Calculated properties

Ge3Sc5 (space group P63/mcm) by r²SCAN -> a 7.937 Å [experiment: a = 7.94, c = 5.88 Å (hexagonal)]
NiSbTi (space group F-43m) by vdW-DF2 -> a 6.110 Å [experiment: a = 5.878 Å (diffraction)]
K2WO4 (space group C2/m) by DFT-LDA -> a 12.054 Å, b 5.912 Å, unit-cell edge length c 7.326 Å, β angle 115.43 deg [experiment: a = 12.39, b = 6.105, c = 7.56 Å (crystal structure determination, on the paper's own axes)]
cubic perovskite cesium calcium chloride (space group Pm-3m) by r²SCAN -> a 5.407 Å [experiment: a = 5.399 Å (cubic perovskite, 260 K, neutron powder diffraction)]
pentaniobium trisilicide (space group I4/mcm) by GGA-PBEsol -> a 6.548 Å, unit-cell edge length c 11.807 Å [experiment: a = 10.018, c = 5.072 Å (W5Si3 type)]
TlTaS3 (space group Pnma) by GGA-PBEsol -> a 9.138 Å, b 3.465 Å, unit-cell edge length c 14.156 Å [experiment: a = 9.228, b = 3.503, c = 14.209 Å (diffraction, on the paper's own axes)]
Pt5Se4 (space group P21/c) by SCAN -> a 6.534 Å, b 4.639 Å, unit-cell edge length c 11.116 Å, β angle 101.32 deg [experiment: a = 6.577, b = 4.61, c = 11.122 Å (X-ray diffraction, on the paper's own axes)]
sulvanite-type copper niobium sulfide by HSE -> a 5.565 Å [experiment: a = 5.501 Å (powder XRD)]
germanium by revPBE+D3 -> a 5.680 Å [experiment: a = 5.66 Å]
NaCl-type strontium selenide by PBE+D3 -> a 6.213 Å [experiment: a = 6.246 Å (rock salt)]
silicon pyrophosphate (space group Pa-3) by LAK -> a 7.644 Å [experiment: a = 7.46 Å (cubic high-temperature form, X-ray powder diffraction)]
K4Si23 clathrate by rev-vdW-DF2 -> a 10.305 Å [experiment: a = 10.3 Å (diffraction)]
cobalt triantimonide skutterudite by r2SCAN-L -> a 9.111 Å [experiment: a = 9.032 Å (powder, 300 K, synchrotron X-ray diffraction)]
erbium chloride (space group C2/m) by B3LYP (remark: it relaxed far from the starting structure) -> a 6.980 Å, b 12.091 Å, unit-cell edge length c 8.850 Å, β angle 105.56 deg
Cu2S4SnTl2 (space group Ibam) by r2SCAN+D3 -> a 5.264 Å, b 11.365 Å, unit-cell edge length c 13.493 Å [experiment: a = 5.379, b = 11.268, c = 13.413 Å (175 K, diffraction, on the paper's own axes)]
hexagonal close-packed rhenium by MS2 -> a 2.745 Å, unit-cell edge length c 4.432 Å [experiment: a = 2.75 Å (hcp, 298 K)]
Gd3Ga5O12 garnet by revPBE+D3 -> a 12.431 Å [experiment: a = 12.39 Å (garnet)]
paratellurite (tellurium dioxide) by vdW-DF-cx -> a 4.813 Å, unit-cell edge length c 7.482 Å [experiment: a = 4.808, c = 7.612 Å (diffraction)]
Sr2ZnSn2OS6 (space group P-421m) by PBE+D3 -> a 9.644 Å, unit-cell edge length c 6.311 Å [experiment: a = 9.664, c = 6.33 Å (tetragonal)]
Dy3Ga5O12 garnet by HSEsol -> a 12.168 Å [experiment: a = 12.306 Å (300 K, diffraction)]
CuMg2 (space group Fddd) by B3LYP -> a 5.299 Å, b 9.135 Å, unit-cell edge length c 18.313 Å [experiment: a = 9.07 Å (oF48, on the paper's own axes)]
brucite Mg(OH)2 (space group P-3m1) by HSE06+D3 -> a 3.119 Å, unit-cell edge length c 4.582 Å [experiment: a = 3.147, c = 4.769 Å (brucite, 299 K, X-ray diffraction)]
anatase titanium dioxide (space group I41/amd) by BLYP -> a 3.819 Å, unit-cell edge length c 9.840 Å [experiment: a = 3.784, c = 9.514 Å (anatase)]
CdCl2-type cobalt chloride by HSE06+D3 (remark: D3 may have made this false) -> a 3.538 Å, unit-cell edge length c 17.036 Å [experiment: a = 3.544 Å (CdCl2 type)]